{"formula": "EuGeLi2S4", "sg": "I-42m", "case": "biaxially strained by +0.75% in the (100) plane", "xc": "HSE06", "largest spin moment on one atom [μB]": 6.715}
{"formula": "C10H10FeN4O10", "sg": "P-1", "xc": "r2SCAN+rVV10", "largest spin moment on one atom [μB]": 3.566}
{"formula": "wolframite-type NiMoO4", "sg": "P2/c", "case": "-0.8% uniaxial strain along [010]", "observed": "unstrained NiMoO4 (C2/m): ordered moment 1.62 μB (for Ni, 1.5 K, neutron powder diffraction)", "xc": "HSE06", "largest spin moment on one atom [μB]": 1.730, "energy relative to the unstrained cell [meV/atom]": 0.311, "uniaxial stress, positive in tension [GPa]": -1.400}
{"formula": "C2CrFeNa6O14Si2", "sg": "Pm", "case": "sheared by +1.5% between the [010] and [100] axes", "xc": "PBEsol", "remark": "not the ground state", "largest spin moment on one atom [μB]": 3.848, "energy relative to the unstrained cell [meV/atom]": 0.257, "shear stress [GPa]": 0.476}